{"formula": "tetragonal Mo3Ta3N4", "sg": "P4mm, tetragonal", "xc": "r²SCAN", "elastic constant C11 [GPa]": 609, "elastic constant C12 [GPa]": 262, "elastic constant C13 [GPa]": 182, "elastic constant C33 [GPa]": 532, "elastic constant C44 [GPa]": 138, "elastic constant C66 [GPa]": 275}
{"formula": "monoclinic Ag6W3O20Te4", "sg": "C2/c, monoclinic", "xc": "r²SCAN", "crystal density [g/cc]": 7.05}
{"formula": "C18H9F4NO2", "sg": "P-1", "xc": "r2SCAN+rVV10 shifted to the HSE06 gap", "n(589 nm) at 42° from the b axis": 1.60, "refractive index at 589 nm in a direction 13° from the a axis": 1.96, "refractive index at 589 nm at 49° to the c axis": 2.19}
{"formula": "monoclinic PaTl2Te3", "sg": "C2/m, monoclinic", "xc": "r2SCAN+rVV10", "net magnetic moment μ [μB/atom]": 0.00}
{"formula": "monoclinic IrAcF7", "sg": "P21, monoclinic", "xc": "r2SCAN shifted to the HSE06 gap", "refractive index along the b axis at 589 nm": 1.72, "refractive index at 589 nm in a direction 15° from the a axis": 1.73, "refractive index at 589 nm at 25° to the c axis": 1.85}
{"formula": "LaIrAl4Si2", "sg": "P4/mmm", "xc": "r²SCAN", "avg. Bader charge (La) [e]": 1.44, "avg. Bader charge (Ir) [e]": -5.03, "avg. Bader charge (Al) [e]": 1.86, "avg. Bader charge (Si) [e]": -1.92}
{"formula": "orthorhombic ordered Sr0.5Ca0.5CdO2", "sg": "Cmmm, orthorhombic", "xc": "r²SCAN", "electron effective mass along [010] [m₀]": 0.19, "electron mass parallel to the a-axis [m₀]": 0.20, "electron m* (∥ c) [m₀]": 0.20}
{"formula": "orthorhombic IrGd2O6", "sg": "P212121, orthorhombic", "xc": "r²SCAN", "rate of change of the band gap with pressure [meV/GPa]": -3.7, "calculated dE_g/d ln V [eV]": 0.51, "calculated logarithmic volume derivative of the minimum direct bandgap [eV]": 0.73, "logarithmic volume derivative of the magnetic moment": 0.05, "B [GPa]": 139}
{"formula": "orthorhombic Fe2CsS3", "sg": "Cmcm, orthorhombic", "xc": "r²SCAN", "mean atomic spin moment of iron including its induced spin density [Bohr magnetons]": 3.71}
{"formula": "rhombohedral VCr2AlS6", "sg": "R3, rhombohedral", "xc": "r²SCAN", "bulk modulus K [GPa]": 104}
{"formula": "tetragonal Ga4Ir3Ni", "sg": "I4/mmm, tetragonal", "xc": "r²SCAN", "ε′(633 nm)": -1.0, "ε_2 at 633 nm": 17}
{"formula": "tetragonal PdIrLaSi2", "sg": "I-4m2, tetragonal", "xc": "r²SCAN", "first-neighbor distance r(Ir–Si) [Å]": 2.45, "first-neighbor distance r(Pd–Si) [Å]": 2.45, "first-neighbor distance r(La–Si) [Å]": 3.23}
{"formula": "orthorhombic In2Se3", "sg": "Imm2, orthorhombic", "xc": "r2SCAN+rVV10", "rate of change of the band gap with pressure [meV/GPa]": 8.4, "calculated dE_g/d ln V [eV]": -0.24, "calculated logarithmic volume derivative of the minimum direct bandgap [eV]": 0.00, "B [GPa]": 28.8, "expt.": "In2Se3 (beta' (monoclinic, layered), C2/m): bulk modulus 41.7 GPa (powder, synchrotron XRD in diamond anvil cell)"}
{"formula": "trigonal DySrIO6", "sg": "P-31c, trigonal", "xc": "r²SCAN", "remark": "4f levels left out", "energy above the convex hull [meV per atom]": 0.0, "crystal density [g/cc]": 5.71, "ΔE_f with SOC [eV per atom]": -2.077}
{"formula": "monoclinic SnNa4O3", "sg": "Cc, monoclinic", "xc": "r²SCAN", "EFG tensor eigenvalue V_zz for Sn [×10²¹ V/m²]": -17.1, "EFG asymmetry (Sn)": 0.18}
{"formula": "CdHf(BO3)2", "sg": "R-3", "xc": "r²SCAN", "EFG tensor eigenvalue V_zz for B [×10²¹ V/m²]": 2.74, "EFG asymmetry (B)": 0.00, "absolute value of eQV_zz/h at the boron nucleus [MHz]": 2.69, "highest-frequency B NQR line [MHz]": 1.35, "EFG tensor eigenvalue V_zz for O [×10²¹ V/m²]": -5.98, "EFG asymmetry (O)": 0.76}
{"formula": "trigonal TaCrYO6", "sg": "P-31c, trigonal", "xc": "r2SCAN+U", "net magnetic moment μ [μB/atom]": 0.22}
{"formula": "alpha-Ga4GeO8", "xc": "HSE", "calculated smallest valence-to-conduction band separation at the same k-point [eV]": 4.27, "calculated band gap with SOC [eV]": 4.25}
{"formula": "tetragonal ZnNb4B", "sg": "P4/mcc, tetragonal", "xc": "r²SCAN", "formation energy per atom [eV per atom]": -0.31}
{"formula": "rhombohedral Pd4MgSc2Y", "sg": "R-3m, rhombohedral", "xc": "r²SCAN", "ε_2^inter(3 eV)": 5.7, "ε_2^inter(5 eV)": 11}
{"formula": "Mn2BrF3", "sg": "P-3m1", "xc": "r2SCAN+U+rVV10", "first-neighbor distance r(Mn–F) [Å]": 2.13, "first-neighbor distance r(Mn–Br) [Å]": 2.66}
{"formula": "C8H12FeKN8", "sg": "C2/c", "xc": "r2SCAN+rVV10 shifted to the HSE06 gap", "refractive index at 589 nm in a direction 49° from the a axis": 1.63, "refractive index at 589 nm at 31° to the c axis": 1.65, "refractive index along the b axis at 589 nm": 1.65}
{"formula": "tetragonal RhZr3", "sg": "P4/mmm, tetragonal", "xc": "r²SCAN", "ρλ product along the least favorable axis [×10⁻¹⁶ Ω m²]": 12.2}
{"formula": "hexagonal Zn3Pt2Ca", "sg": "P6/mmm, hexagonal", "xc": "r²SCAN", "5d orbital population per Pt atom (occupied states)": 9.4, "centre of gravity of the occupied Pt 5d states with respect to the Fermi energy [eV]": -3.52, "3d orbital population per Zn atom (occupied states)": 10, "centre of gravity of the occupied Zn 3d states with respect to the Fermi energy [eV]": -7.59}